Computed values

Task: estimate the HSE06@PBE result for CsGeI2Br (No. 47).
Answer: theoretical direct band gap 2.403 eV

Task: estimate the evGW0@r2SCAN result for Ag2ZnGeSe4 (No. 31).
Answer: theoretical direct band gap 1.011 eV

Task: estimate the r²SCAN result for NaCl (No. 160) (-3% (11-20) biaxial strain).
Answer: theoretical direct band gap 5.474 eV
Experiment gives unstrained NaCl (NaCl structure, Fm-3m) a band gap of 8.6 eV.

Q: What does DD-RSH-CAM give for CsSbTe2 (No. 160) (+2.4% shear deformation between [0001] and [11-20])?
A: The theoretical direct band gap is 1.626 eV.

Task: estimate the optPBE-vdW result for ordered PbS0.25Te0.75 (No. 123) (+2% strain along the [001] axis, no transverse cell relaxation).
Answer: theoretical direct band gap 0.353 eV

Task: estimate the GW (G0W0 from HSE06) result for CaSe (No. 194).
Answer: theoretical direct band gap 3.468 eV
In experiments on CaSe (NaCl type, Fm-3m), the smallest direct gap is 4.9 eV (single crystal, 2 K, direct gap at X point).

Task: estimate the evGW0@r2SCAN result for BaP2O4H4 (No. 68).
Answer: theoretical direct band gap 8.195 eV

Task: estimate the HSE06+D3(BJ) result for C10H7Sb3 (No. 2) (under 3 GPa pressure).
Answer: theoretical direct band gap 0.325 eV

Q: What does r2SCAN0 give for Bi5SbS4Te5 (P3m1)?
A: The theoretical direct band gap is 1.367 eV.

Task: estimate the rev-vdW-DF2 result for ordered Hf0.8Zr0.2S1.2Se0.8 (No. 156).
Answer: theoretical direct band gap 1.190 eV

Q: What does rSCAN give for Ba4CuAuSb2 (P4/mmm) (on the lattice of Ba4CuAuAs2)?
A: The theoretical direct band gap is 0.810 eV.

Task: estimate the HSE result for cubic K2TeBr6 (Fm-3m).
Answer: theoretical direct band gap 2.878 eV and orientationally averaged effective hole mass (harmonic average) 1.653 m₀

Task: estimate the HSE result for Cu3AgTiTe4 (No. 23) (-2.4% biaxial strain in (001), no Poisson relaxation).
Answer: theoretical direct band gap 1.789 eV

Q: What does B3PW91 give for Bi2GeO5 (Cmc21)?
A: The theoretical direct band gap is 4.181 eV.
In the lab, Bi2GeO5 (orthorhombic, Cmc21) shows an optical gap of 3.35 eV (powder, nanostructure, from absorption edge near 370 nm, nanosheet microflowers, UV-vis diffuse reflectance).

Task: estimate the rVV10 result for C4H20Cl6Ir2O6 (No. 2) (+1.5% uniaxial strain parallel to [100]).
Answer: theoretical direct band gap 1.940 eV

Q: What does r2SCAN+rVV10 give for CClF3 (No. 36) (under 6 GPa pressure)?
A: The theoretical direct band gap is 7.177 eV.

Task: estimate the GGA-PBEsol result for KScTi2O6 (No. 123) (under 6 GPa pressure).
Answer: theoretical direct band gap 1.823 eV

Task: estimate the HSE06+D3 result for C3H5N9 (No. 2).
Answer: theoretical direct band gap 4.793 eV

Task: estimate the r²SCAN result for Zn5HgTe6 (No. 1).
Answer: theoretical direct band gap 0.631 eV

Q: What does B1WC give for C13H6F3I2N (No. 19) (under 4 GPa pressure)?
A: The theoretical direct band gap is 2.789 eV.

Q: What does rVV10 give for C2H18CdN2O12S2 (No. 2) (under 0.5 GPa pressure)?
A: The theoretical direct band gap is 4.575 eV.

Task: estimate the evGW@r2SCAN result for HfS2 (No. 187).
Answer: theoretical direct band gap 2.196 eV and median photon energy of the optical transitions 6.868 eV

Q: What does M06-SX give for C22H12S2 (No. 4)?
A: The theoretical direct band gap is 2.358 eV.

Q: What does HSE give for BiNbO4 (No. 36) (-2% uniaxial strain parallel to [010])?
A: The theoretical direct band gap is 3.941 eV.
Experiment gives BiNbO4 (P-1) an optical gap of 3.36 eV (at an unstated temperature, by diffuse reflectance, on a polycrystal).

Task: estimate the r2SCAN+D4 result for MgHg2Zn3S6 (Pmm2) (at 2 GPa).
Answer: theoretical direct band gap 1.490 eV

Task: estimate the r2SCANh result for CdIn4Se7 (No. 15) (in the unit cell of CdGa4Se7).
Answer: theoretical direct band gap 1.490 eV

Task: estimate the r2SCAN+D3(BJ) result for CH2ClI (No. 33) (under 2 GPa pressure).
Answer: theoretical direct band gap 3.358 eV

Q: What does DD-RSH-CAM give for MgTiO3 (No. 63)?
A: The theoretical direct band gap is 4.739 eV.
Measurements on MgTiO3 (R-3) find a band gap of 3.7 eV (298 K).

Q: What does GLLB-SC give for ordered BaSn0.25Ge0.75O3 (No. 1) (+2% (001) biaxial strain)?
A: The theoretical direct band gap is 6.004 eV.

Q: What does HSE06+D3 give for C14H24Si2 (No. 12) (under 1 GPa pressure)?
A: The theoretical direct band gap is 5.683 eV and the orientationally averaged effective hole mass (harmonic average) is 2.486 m₀.

Task: estimate the HSE result for Pb4ZnSe5 (No. 166).
Answer: theoretical direct band gap 0.654 eV

Q: What does HSE give for GeS2 (No. 122)?
A: The theoretical direct band gap is 3.881 eV and the orientationally averaged effective hole mass (harmonic average) is 0.665 m₀.